DFT results

crystal; space group; case; functional; remark; highest Γ-point phonon frequency [cm⁻¹]; expt.
anatase (titanium dioxide); -; -2% (100) biaxial strain; Buckingham (force field); without LO-TO splitting; 925; unstrained TiO2 (anatase, I41/amd): highest zone-centre phonon 639 cm⁻¹ (powder, Raman)
B4N3P; No. 44; -; GFN1-xTB (tight binding); without LO-TO splitting; 1496; -
CoHf2; No. 225; -; RPBE; without LO-TO splitting; 196; -
Cu4ICl3; P-43m; -3% biaxial strain in the (111) plane, other dimensions held; MACE-MPA-0 (machine-learned potential); without LO-TO splitting; 222; -
GeBi2Te4; No. 119; -; DFT-PBE; without LO-TO splitting; 99; GeBi2Te4 (R-3m): highest zone-centre phonon 159.8 cm⁻¹ (single crystal, 4 K, Raman scattering)
ZrTe2 (zirconium ditelluride); -; sheet; DFT-r2SCAN; without LO-TO splitting; 217; -
ZrMoN2; No. 187; ε_biax = +1% in the (0001) plane, all other strains zero; PET-OMAD-S (machine-learned potential); without LO-TO splitting; 571; -
zinc-blende indium arsenide; No. 216; shear strain of +6.75% between the [001] and [110] directions; DFT-PBEsol; without LO-TO splitting; 213; unstrained InAs (zincblende, F-43m): highest zone-centre phonon 217.4 cm⁻¹ (300 K, polarized micro-Raman)